Computed values

[r²SCAN] RbNaMgCl4 (Pmc21, orthorhombic): formation energy = -2.17 eV/atom
[r2SCAN with spin-orbit coupling] NaZn2InTe4 (I-42m, tetragonal): linear spin-splitting coefficient at the conduction band minimum (r2SCAN) = 0.02 eV Å, proportion of Rashba-type spin texture at the CB edge calculated with r²SCAN = 0.00 %, valley splitting energy at the top of the valence band with the r2SCAN meta-GGA = 0.000 meV
[r²SCAN] La2YMg2 (R-3m, rhombohedral): V/N = 31.3 Å³ per atom
[r²SCAN] orthorhombic BaSi2: calculated minimum direct band gap = 1.15 eV; vs expt.: BaSi2 (Pnma): smallest direct gap = 1.39 eV (film, 500 nm, 295 K, direct absorption edge from photocurrent spectrum)
[full matrix elements in PBEsol, on HSE06's bands] rock-salt CaPo, carriers: electrons: electron mobility μ_e (full matrix elements) = 120 cm²/Vs
[Boltzmann equation in PET-MAD, on a structure that the potential relaxed and DFT didn't] TiWO5 (C2/m, monoclinic), temperature: 300: direction-averaged lattice thermal conductivity at 300 K from the phonon BTE with a machine-learning interatomic potential = 6.31 W/m-K, κ_L along the highest-κ_L direction (BTE, MLIP, 300 K) = 9.04 W/m-K, lattice thermal conductivity along the least conductive direction at 300 K (BTE, machine-learned potential) = 4.07 W/m-K, MLIP-based Boltzmann-transport lattice thermal conductivity anisotropy (highest/lowest direction) at 300 K = 2.22, average lattice thermal conductivity without isotope scattering at 300 K from the Boltzmann transport equation with a machine-learned interatomic potential = 6.32 W/m-K, mean relative phonon linewidth at 300 K (BTE, machine-learning potential) = 3.11 %
[r²SCAN] Ge4Mo3N9 (Pm, monoclinic): ratio of the second-largest to the largest principal plasma energy = 0.58, total solar absorptance of a smooth, flat surface = 70 %, luminous transmittance in daylight (200 nm film) = 1 %, localized surface plasmon resonance quality factor −ε_1/ε_2 at 555 nm = 0.00, reflectance at 555 nm = 31 %, reflectance contrast between polarisations at 555 nm = 8 points
[r2SCAN+rVV10] Cu2HgSnTe4 (I-4), (123) surface: γ_surf = 0.47 J/m²
[r2SCAN's bands fitted to HSE06's (with spin-orbit coupling)] Ga2Se3 (C2/m, monoclinic), temperature: 900, bands: hse06, carriers: holes, doping: 19: energy gap E_g of the band structure used, at the HSE06+SOC level = 2.70 eV
[r2SCAN0] Rb3ReO5 (P212121, orthorhombic): V/N = 22.0 Å³ per atom
[G₀W₀@r2SCAN (with r2SCAN's spin-orbit coupling added)] Cs3RbPb2Ge2 (C2, monoclinic): calculated E_g^dir (G0W0+SOC) = 1.63 eV, smallest vertical gap minus band gap by single-shot GW including spin-orbit effects = 0.13 eV
[r2SCAN, harmonic] CoSc3O6 (R-3, rhombohedral): r2SCAN wavenumber of the lowest Γ-point optical phonon (negative when imaginary) = 177 cm^-1, r2SCAN maximum zone-center phonon frequency without the nonanalytic correction = 684 cm^-1, lowest r2SCAN phonon frequency at zone-boundary points q = G/2 (negative if imaginary) = 107 cm^-1, largest imaginary phonon frequency (r2SCAN, given as negative, 0 if none) = 0 cm^-1, phonon cutoff frequency from r2SCAN = 722 cm^-1, average phonon frequency (r2SCAN) = 396 cm^-1
[r²SCAN] Tc2Os3C(10-12) surface (P63/mmc, hexagonal): E_vac − E_F = 4.87 eV
[HSE] wurtzstannite Ag2ZnSnS4: calculated VBM–CBM gap = 1.50 eV
[r2SCAN+rVV10] BaTeF6 (Cm): V/N = 15.2 Å³ per atom; vs expt.: BaTeF6 (Fdd2): volume = 16.11 Å³/atom (diffraction)
[r²SCAN] InAlO3 (Pnma): V/N = 11.9 Å³ per atom